Computed values

PET-OMat-S (machine-learned potential) gives Mg2Cd2S3Se [R3m] a softest optical mode frequency at q = 0 (negative if unstable) of 32.00 cm⁻¹.
DFT-LDA predicts that C$_{5}$H$_{3}$Cl$_{2}$HgI$_{2}$Bi [C2/c] has a V/N of 20.1 Å3/atom.
DFT (PBEsol) gives hexagonal SrNiO$_{3}$ (+0.8% biaxial strain in the (11-20) plane) (remark: doubtful) a directional harmonic mean hole mass ⟨1/m$_{h}$*⟩⁻¹ of 3.275 m_0.
MACE-MPA-0 (machine-learned potential) predicts that Ru12AlSi3 [P4/mmm] (remark: without LO-TO splitting) has a highest phonon wavenumber at q = 0 (without LO–TO splitting) of 239 cm⁻¹.
CHGNet 0.3.0 (machine-learned potential) gives AgZnNbO$_{4}$ [I$\bar{4}$] an elastic stiffness constant C$_{44}$ of 3.68 GPa, a ν$_{H}$ of 0.450, a polycrystalline P-wave velocity of 3.171 km s⁻¹, a v$_{t}$ (polycrystal) of 0.955 km s⁻¹ and a Θ$_{D}$ (elastic) of 125.3 K.
AM05 gives NbMoIr$_{2}$Co$_{4}$ [Amm2] a total magnetic moment per atom of 0.12 μ_B/atom.
Stillinger-Weber (force field) gives Cd$_{3}$Hg$_{3}$S$_{2}$Te$_{4}$ [P3m1] (remark: without LO-TO splitting) a highest phonon wavenumber at q = 0 (without LO–TO splitting) of 339 cm⁻¹.
DFT-LDA predicts that AuZn [P2$_{1}$/m] (remark: doubtful: it includes the strain energy of another functional's geometry) has an enthalpy of formation of -0.20 eV atom⁻¹. As measured, AuZn (Pm-3m) has a formation enthalpy of -46.1 kJ/mol (298 K).
SCAN predicts that CsRb$_{2}$ReO$_{4}$ [I$\bar{4}$2m] (remark: doubtful) has a directional harmonic mean hole mass ⟨1/m$_{h}$*⟩⁻¹ of 3.813 m_0.
DFT-LDA predicts that NbTi$_{2}$O$_{6}$ [P312] (remark: doubtful: the cells may be in different spin or electronic states, so their differences needn't come from the stated change) has a density of states within about 0.2 eV of the Fermi energy of 0.647 states/eV per atom.
DFT-LDA predicts that WRh$_{3}$ [Pm$\bar{3}$m] has a density of states within about 0.2 eV of the Fermi energy of 0.726 states/eV per atom and an average band velocity magnitude at E$_{F}$ of 4.020 10⁵ m/s.
HLE17 gives SnCdSSe [P2/m] (-2.4% biaxial strain in the (001) plane) an onset of the high-absorption region (α ≥ 10/μm) of 1.806 eV, a reflectivity at 589 nm of 43.72 %, a n(589 nm) of 4.558, a n(193 nm) of 1.010 and a k (193 nm) of 1.726.
r2SCAN meta-GGA gives WFeNi$_{6}$ [P4/mmm] (at 7.5 GPa) a total magnetic moment per atom of 0.68 μ_B/atom.
DFT (PBEsol) gives CrAg3Te4 [P-43m] a V/N of 31.5 Å3/atom.
r2SCAN meta-GGA gives ScInO3 [P2/m] an enthalpy of formation of -2.49 eV atom⁻¹.
mBEEF predicts that Cu3Ga [Fm-3m] has a density of states within about 0.2 eV of the Fermi energy of 0.257 states/eV per atom and an average band velocity magnitude at E$_{F}$ of 12.23 10⁵ m/s.
r2SCAN+rVV10+SOC predicts that C$_{2}$H$_{4}$O$_{2}$SSe [Pc] has a V/N of 11.4 Å3/atom. As measured, it has a volume of 11.87 Å³/atom (173 K, diffraction).
optPBE-vdW predicts that SnGe3O6 [R3] has a directional harmonic mean hole mass ⟨1/m$_{h}$*⟩⁻¹ of 1.219 m_0.
WC predicts that Sr$_{3}$Ga$_{3}$Si$_{2}$SbO$_{14}$ [P321] (remark: doubtful) has a directional harmonic mean hole mass ⟨1/m$_{h}$*⟩⁻¹ of 4.558 m_0.
DFT (PBEsol) predicts that Tl$_{2}$SnCl$_{6}$ [Fm$\bar{3}$m] (-0.75% biaxial strain in the (001) plane) has a V/N of 26.5 Å3/atom. Measurements on unstrained Tl2SnCl6 (Fm-3m) find a volume of 27.53 Å³/atom (diffraction).
rev-vdW-DF2 gives HfTaSnS$_{6}$ [Cm] a V/N of 21.7 Å3/atom.
r2SCAN meta-GGA gives Sr2CaSe3 [Cmcm] a V/N of 29.6 Å3/atom.
DFT (PBEsol) predicts that CoPd5 [Amm2] has a density of states within about 0.2 eV of the Fermi energy of 1.400 states/eV per atom, a spin polarization near E$_{F}$ of -63.84 % and a max. atomic spin moment m$_{s}$ of 2.185 Bohr magnetons.
r2SCAN meta-GGA predicts that CrS [P6$_{3}$/mmc] (on the lattice of CrSe) has a calculated bandgap energy of 0.00 eV.
r2SCAN meta-GGA predicts that PbSnMgTe$_{3}$ [C2/m] (C2 order with 57% unlike pairs) (remark: doubtful: a label or description may not fit the structure that was computed) has an enthalpy of formation of -0.56 eV atom⁻¹.
r2SCAN meta-GGA predicts that La$_{2}$CoAg [R$\bar{3}$m] has a V/N of 27.0 Å3/atom.
mTASK gives Pb4Hf3O10 [I4/mmm] (on the lattice of Ba4Hf3O10) a directional harmonic mean hole mass ⟨1/m$_{h}$*⟩⁻¹ of 0.835 m_0.
r2SCAN meta-GGA gives ordered Hf$_{0.25}$Zr$_{0.75}$P [P$\bar{6}$m2] a calculated bandgap energy of 0.00 eV.
HISS predicts that MnFe$_{4}$Al$_{3}$ [P4/mmm] (+1% uniaxial strain along [001]) (remark: doubtful: it relaxed to a cell whose proportions differ from the given one's by over 8%) has a total magnetic moment per atom of 1.92 μ_B/atom.
HSE06 hybrid DFT gives BaIrGa$_{2}$ [Cmcm] (remark: doubtful: it includes the strain energy of another functional's geometry) an enthalpy of formation of -0.60 eV atom⁻¹.
OFR2 gives Hg$_{2}$CdTe$_{3}$ [I4/mmm] (remark: doubtful: it includes the strain energy of another functional's geometry) an enthalpy of formation of -0.16 eV atom⁻¹.
r2SCAN+SOC predicts that Sr2Cu2Al [R-3m] has a V/N of 29.3 Å3/atom.